Calculated properties

| crystal | space group | system | theory | remark | result | lab value |
|---|---|---|---|---|---|---|
| Ti6AlSn | #187 | 1/1 SL | PBEsol | - | E_f -0.31 eV per atom | - |
| RhLi2Ga | #11 | - | PET-OMAD-S (machine-learned potential) | - | mean atomic volume 13.5 Å^3/atom | RhLi2Ga (F-43m): volume 13.72 Å³/atom (diffraction) |
| AgCu3Au3In | #187 | 1/1 SL | PBEsol | - | E_f -0.01 eV per atom | - |
| MgNbCo2 | Fm-3m | - | HSE06 | - | electronic density of states near the Fermi level (within about 0.4 eV) 0.516 states/eV per atom; spin polarisation near the Fermi level -14.21 %; maximum atom-resolved spin moment 1.833 Bohr magnetons | - |
| GaTeSiAs | - | nanosheet, bilayer, one layer rotated by 180°, Te directly above As | HSE06+D3 | - | a-axis lattice constant 3.845 Å; average nearest-neighbour interatomic distance 2.453 Å; thickness excluding van der Waals radii 13.72 Å; spacing d between monolayer centers in the bilayer 8.958 Å | - |
| Au2NiRhO4 | R-3m | 1 + 1 superlattice | PBEsol | doubtful: two programs disagree under PBEsol | net magnetic moment μ 0.10 μB per atom | - |
| ordered In0.5Ga0.5P | #156 | 2/2 SL | HSE06 | - | polycrystalline shear modulus in the Voigt-Reuss-Hill approximation 43.13 GPa; E_VRH 108.7 GPa; polycrystalline Poisson's ratio ν (Hill average) 0.260; Vickers hardness (empirical model) 6.513 GPa; v_L (polycrystal) 5.459 km s⁻¹; polycrystalline transverse sound velocity 3.110 km s⁻¹ | - |
| NiSiGe | P4/mmm | 2 + 2 superlattice | HSE06 | - | Debye characteristic temperature from elastic data 357.5 K | - |
| Hf3Zr3FeSe2 | #189 | 1/1 SL | LDA | - | electronic density of states near the Fermi level (within about 0.4 eV) 0.791 states/eV per atom | - |
| ordered Cr2Al0.5Ga0.5 | #129 | 2/2 SL | PBEsol | - | mean atomic volume 12.1 Å^3/atom | - |
| ordered Mg0.5Zn1.5CoSn0.5Si0.5 | #156 | 1/1 SL | PBEsol | - | computed electronic band gap 0.00 eV | - |
| NbSeS | #160 | 2/2 SL | r2SCAN+D3(BJ) | - | C33 51.00 GPa; C44 11.39 GPa; polycrystalline Poisson's ratio ν (Hill average) 0.261 | - |
| LaCo | #194 | - | r2SCAN | doubtful: it includes the strain energy of another functional's geometry | E_f -0.02 eV per atom | - |
| ordered LuTa0.5Nb0.5O4 | #2 | 2/2 SL | r2SCAN | doubtful | CBM effective mass 2.30 m₀ | - |
| Y2Pt4PbGe | #187 | 2/2 SL | r2SCAN | - | E_f -0.93 eV per atom | - |
| Ba2Cu3 | #166 | - | r2SCAN | - | a-axis lattice constant 4.457 Å; unit-cell edge length c 25.05 Å; crystal density 5.377 g/cm³; average nearest-neighbour interatomic distance 3.000 Å; mean separation ⟨d⟩ between copper and its 3 closest neighbors 2.810 Å | - |
| Ni4SnBiSb2 | #25 | 1/1 SL | r2SCAN | - | electronic density of states near the Fermi level (within about 0.4 eV) 0.515 states/eV per atom | - |
| SnHgSe2 | - | sheet | HSE06+D3(BJ) | doubtful | VBM depth below vacuum 5.14 eV | - |
| ErPdAsP | #129 | - | MS1 | - | net magnetic moment μ 0.64 μB per atom | - |
| ordered HfAuIn0.5Ga0.5 | #160 | 1/1 SL | WC | - | hole effective mass (harmonic mean over directions) 0.741 m₀ | - |
| Sc4As2BiSb | R-3m | 2 + 2 superlattice | PET-OMat-S (machine-learned potential) | - | E_f -1.06 eV per atom | - |
| Ta4V2FeRu | #123 | 2/2 SL | r2SCAN | doubtful | mean atomic volume 15.3 Å^3/atom | - |
| ZrTiMn2Co2 | Imm2 | 1 + 1 superlattice | PBEsol | - | bulk modulus 200 GPa | - |
| SrCaGe2O6 | P4/mmm | 1 + 1 superlattice | PBEsol | - | CBM effective mass 0.17 m₀ | - |
| ordered Ta0.5Nb0.5As2 | #13 | 2/2 SL | LAK | - | E_f -0.47 eV per atom | - |
| ordered Cs0.75Rb0.25SnSb | #8 | - | PBEsol | - | mean atomic volume 39.6 Å^3/atom | - |
| TiNbFe3Pt3 | #25 | 1/1 SL | r2SCAN | doubtful | net magnetic moment μ 0.60 μB per atom | - |
| NaSbSe2 | #166 | - | r2SCAN | - | crystal density 4.863 g/cm³; average nearest-neighbour interatomic distance 2.926 Å; a-axis lattice constant 4.122 Å; unit-cell edge length c 21.07 Å; mean separation ⟨d⟩ between antimony and its 6 closest neighbors 2.894 Å | NaSbSe2 (β, NaCl type, high-temperature modification, Fm-3m): density 4.68 g/cm³ (directly measured, not X-ray density) |
| 1T-SnSe2 | - | - | HSE06+D3 | - | computed electronic band gap 1.41 eV | band gap 1.0 eV (CdI2 type (C6), indirect) |
| ScInNb2O8 | P21 | 2 + 2 superlattice | mTASK | doubtful | CBM effective mass 1.92 m₀ | - |
| Li2Au2Ni | #59 | 2/2 SL | PBEsol | - | E_f -0.24 eV per atom | - |
| 2H-WTe2 | - | - | LDA | doubtful: it includes the strain energy of another functional's geometry | E_f -0.10 eV per atom | WTe2 (Pmn21): formation enthalpy -38 kJ/mol (single crystal, 298.15 K, fluorine combustion calorimetry) |